We ran PBEsol on intermetallic TaNb3Ru2 (space group Amm2, no. 38) and found that its compression modulus is 237 GPa. When Hg4STe3 (space group Amm2, no. 38) is calculated with PBEsol, the compression modulus is 44 GPa. We ran r²SCAN on intermetallic ScAg2Al3 (space group P6/mmm, no. 191) and found that its average volume per atom is 17.8 A^3/atom. When lutetium copper silicide (LuCuSi) (space group P63mc, no. 186) ((0001) in-plane biaxial strain of +1%) is calculated with WC, the calculated E_gap is 0.00 eV. We ran optB88-vdW on intermetallic LaAgZn2 (space group Fm-3m, no. 225) and found that its density of states within about 0.2 eV of the Fermi energy is 0.409 states/eV per atom and its avg. Fermi velocity v_F is 4.747 10⁵ m/s. We ran r²SCAN on cubic perovskite SrFeO3 (uniaxial [001] strain of +4.5%, laterally clamped) and found that its net magnetic moment μ is 0.80 μB/atom. In the lab, unstrained SrFeO3 (Pm-3m) shows a saturation moment per atom of 0.7 μB (in a saturating field, 4 K, pulsed-field magnetization along [111]). When Li2Tl2STe3 (space group C2, no. 5) ((001) in-plane biaxial strain of +0.5%) is calculated with HSE06, the average volume per atom is 31.3 A^3/atom. We ran PBEsol on intermetallic FeCo3Ni2 (space group P2/m, no. 10) and found that its net magnetic moment μ is 1.45 μB/atom. We ran r²SCAN on intermetallic TaFePtPd (space group I-4m2, no. 119) ((001) in-plane biaxial strain of -1%) (remark: without LO-TO splitting) and found that its highest-frequency Γ mode without LO–TO splitting is 187 cm^-1. When intermetallic TiPtHg (space group P4/nmm, no. 129) (lattice parameters set to TiPtAu values) is calculated with HSE12s, the calculated E_gap is 0.00 eV. When TiSi4C5 (space group Imm2, no. 44) is calculated with r²SCAN, the E_f is -0.28 eV atom⁻¹. We ran RPA@r2SCAN on zirconium platinum silicide (ZrPtSi) (space group F-43m, no. 216) and found that its E_f is -1.02 eV atom⁻¹. We ran OFR2 on ZnAlAsTe (space group R3m, no. 160) and found that its E_f is -0.48 eV atom⁻¹. When AgCuCdGeS4 (space group I-4, no. 82) is calculated with PBEsol, the E_f is -0.40 eV atom⁻¹. We ran HSE06 on ScCo4Zn (space group F-43m) (+3% uniaxial strain along [111]) and found that its average volume per atom is 14.1 A^3/atom. We ran PBEsol on MgScTiCSn (space group Pmmm, no. 47) and found that its density of states within about 0.2 eV of the Fermi energy is 0.586 states/eV per atom, its G_H is 83.61 GPa, its Hill-averaged Young's modulus is 200.7 GPa, its polycrystalline Poisson's ratio ν (Hill average) is 0.200, its isotropic aggregate V_P is 6.681 km s⁻¹ and its transverse elastic wave velocity in the polycrystal is 4.091 km s⁻¹.